First-principles data

We ran PBE+D3(BJ) on a (110) film of GaP (about 10 Å thick) and found that its CBM depth below vacuum is 4.29 eV.

When ZnLi₇Si₄ (space group R3̄m, rhombohedral) (far configuration) is calculated with DFT (PBEsol) (remark: doubtful), the pair interaction energy E_int (negative values indicate attraction) is 0.092 eV.

When Mn_Ni in trinickel carbide (space group R3̄c, rhombohedral) (1 out of 24) is calculated with DFT (PBEsol), the a is 4.532 Å, the unit-cell parameter c is 12.83 Å, the average distance from the dopant site to its 2 nearest neighbors is 1.873 Å and the lattice volume change on a per-atom basis is 0.354 %.

When a sheet of black arsenic (1L) is calculated with PBE+D3(BJ), the CBM depth below vacuum is 3.82 eV.

We ran DFT (PBE) on AlGaO₃ (space group R3̄, rhombohedral) and found that its calculated max. energy gap near E_F is 3.743 eV and its calculated energy separation between the highest filled and lowest empty states is 3.743 eV. As measured, AlGaO3 (alloy, R-3c) has a band gap of 6.45 eV (film, XPS energy-loss onset).

We ran GW (G0W0 from PBE) on ordered LiBr₀.₂₅Cl₀.₇₅ (space group Pm3̄m, cubic) and found that its calculated E_g is 8.26 eV.

When a sheet of cadmium dichloride (space group R3̄m, rhombohedral) (3 layers thick) is calculated with PBEsol+D3(BJ), the ionisation energy is 7.85 eV.

We ran DFT (PBE) on a sheet of Sb₃Ga₃Se₆Te₂S (remark: doubtful) and found that its ionisation energy is 4.51 eV.

We ran DFT (PBEsol) on Bi_Si (site 1 of 3) in SnSi₂Ge₃ (space group P2, monoclinic) (1 out of 8) (remark: doubtful) and found that its ΔE_sub is 0.90 eV.

When V_Mo⁰ in MoWGe₂Si₂ (space group P4mm, tetragonal) (supercell of 24 atoms) is calculated with r2SCAN meta-GGA, the DOS within ~0.4 eV of E_F is 0.194 states/eV per atom.

We ran PET-OMAD-S (machine-learned potential) on In substituting for Ge (next to 3 Ge and 1 Si) in Ge2Si3 (space group C2/m) (1 in 12) and found that its ΔE_sub is 0.89 eV.

When the (112̄0) face of NiPtFe (space group P3m1, trigonal) (4.0 Å slab) is calculated with DFT-LDA, the DOS within ~0.2 eV of E_F is 1.235 states/eV per atom, the spin polarization near the Fermi level is -60.92 % and the maximum spin magnetic moment on a single atom is 3.046 μ_B.

When a (010) film of NiCoFe (roughly 9 angstroms thick, using the ordered phase's crystallographic axes, outermost iron atoms replaced by ruthenium) is calculated with DFT (PBEsol), the magnetization M is 1.31 μB/atom.

We ran HSE06@PBE on a sheet of MoSeTe (space group P3m1, trigonal) (2 layers thick) and found that its ionisation energy is 4.37 eV.

When the (010) face of In₂YN₃ (space group Immm, orthorhombic) (9.7 Å slab) is calculated with HSEsol, the CBM depth below vacuum is 3.48 eV.

When a (10-10) film of CrPdSb₂ (approximately 7 Å thick) is calculated with AM05, the DOS within ~0.2 eV of E_F is 0.571 states/eV per atom, the spin polarization near the Fermi level is 37.27 % and the maximum spin magnetic moment on a single atom is 3.376 μ_B.

We ran DFT-LDA on ordered HgSe₀.₅Te₀.₅ (space group P3m1, trigonal) and found that its a is 4.432 Å, its unit-cell parameter c is 7.263 Å, its mass per unit volume is 8.167 g/cm³, its mean nearest-neighbour (NN) spacing is 2.678 Å and its shortest interatomic distance is 2.635 Å.

When NaCu4Sb2 (space group R-3m) is calculated with DFT (PBE), the a is 4.289 Å, the unit-cell parameter c is 25.68 Å, the mass per unit volume is 6.340 g/cm³, the mean nearest-neighbour (NN) spacing is 2.681 Å and the shortest interatomic distance is 2.558 Å. Experimentally, it has a = 4.262, c = 25.413 Å (CaCu4P2 type).

We ran SevenNet-0+D3(BJ) (machine-learned potential) on 1T-hafnium(IV) sulfide and found that its cell volume per atom is 21.4 Å3/atom.

We ran DFT (PBE) on the (112̄0) face of ordered Sc₀.₅Al₀.₅N (space group R3̄m, rhombohedral) (7.6 Å slab) and found that its ionisation energy is 3.75 eV.

When TaNbW2 (space group P2/m) is calculated with DFT (PBEsol), the B_0 is 257 GPa.

When the (112̄0) face of FeCo (space group R3̄m, rhombohedral) (6.4 Å slab) is calculated with DFT (PBE), the DOS within ~0.2 eV of E_F is 1.288 states/eV per atom, the spin polarization near the Fermi level is -73.54 % and the maximum spin magnetic moment on a single atom is 2.924 μ_B.

When the (112̄0) face of ordered GaP₀.₅Sb₀.₅ (space group P3m1, trigonal) (4.1 Å slab) is calculated with DFT-LDA, the CBM depth below vacuum is 4.02 eV.

We ran AM05 on ZnMgSiO₄ (space group Imma, orthorhombic) and found that its cell volume per atom is 9.6 Å3/atom.